Computed values

Calculations on the (100) surface of Sn2Si3C2Ge3 [I-4m2] (7.5 Å film) with vdW-DF3-opt1 yield a density of states N(E) averaged over approximately EF ± 0.2 eV of 0.296 states/eV per atom.
Calculations on the (110) surface of Cu4As [I4/m] (12.3 Å film) with WC yield a density of states N(E) averaged over approximately EF ± 0.2 eV of 0.268 states/eV per atom.
Calculations on orthorhombic YAsO [Imm2, orthorhombic] with SG4 yield a density of states N(E) averaged over approximately EF ± 0.2 eV of 0.189 states/eV per atom.
With hybrid DFT (HSE06), we obtain for the (11-20) surface of rhombohedral Ba2Pt2Al [R-3m, rhombohedral] (6.5 Å thick) (remark: doubtful) a density of states N(E) averaged over approximately EF ± 0.2 eV of 0.532 states/eV per atom.
With TASK, we obtain for the (11-20) surface of Cu3Al4 [R-3m] (7.0 Å film) a density of states N(E) averaged over approximately EF ± 0.2 eV of 0.349 states/eV per atom.
Calculations on the (110) surface of cubic HfPtCuIn [F-43m, cubic] (6.8 Å thick) with DFT (LDA) (remark: doubtful) yield a density of states N(E) averaged over approximately EF ± 0.2 eV of 0.673 states/eV per atom.
Calculations on the (111) surface of cubic Sc6In2O [Fm-3m, cubic] (20.5 Å thick) with DFT (LDA) yield a density of states N(E) averaged over approximately EF ± 0.2 eV of 1.196 states/eV per atom.
Calculations on the (100) surface of LaCoBN [P4/nmm] (12.9 Å film) with DFT-PBEsol yield a density of states N(E) averaged over approximately EF ± 0.2 eV of 0.300 states/eV per atom.
With hybrid DFT (HSE06), we obtain for trigonal CoPd [P-3m1, trigonal] a density of states N(E) averaged over approximately EF ± 0.2 eV of 0.591 states/eV per atom, a DOS spin polarization near EF of -62.99 % and a maximum site-projected spin moment of 2.207 μB. In the lab, CoPd (alloy, Fm-3m) shows an ordered moment of 2 μB (for Co, neutron diffuse scattering).
Calculations on the (110) surface of tetragonal La3Cu [P4/mmm, tetragonal] (12.8 Å thick) with optB88-vdW yield a density of states N(E) averaged over approximately EF ± 0.2 eV of 1.391 states/eV per atom.
With OFR2, we obtain for tetragonal V4Cr5 [I4/mmm, tetragonal] a density of states N(E) averaged over approximately EF ± 0.2 eV of 0.770 states/eV per atom.
With TM, we obtain for hexagonal TaAl [P63/mmc, hexagonal] a density of states N(E) averaged over approximately EF ± 0.2 eV of 0.461 states/eV per atom and a mean Fermi velocity ⟨vF⟩ of 5.975 10⁵ m/s.
Calculations on the (100) surface of WMo2O6 [P42/mnm] (9.8 Å film) with DFT-PBEsol yield a density of states N(E) averaged over approximately EF ± 0.2 eV of 0.375 states/eV per atom.
With HSE12s, we obtain for the (101) surface of TaPt [P4/mmm] (13.8 Å film) a density of states N(E) averaged over approximately EF ± 0.2 eV of 0.520 states/eV per atom.
Calculations on a sheet of PtPdTe3Se [P3m1] (1 layer) with HSE06+D3(BJ) (remark: doubtful) yield a density of states N(E) averaged over approximately EF ± 0.2 eV of 0.478 states/eV per atom.
With DFT (r2SCAN), we obtain for hexagonal Nb4AlC2P [P-6m2, hexagonal] a density of states N(E) averaged over approximately EF ± 0.2 eV of 0.372 states/eV per atom.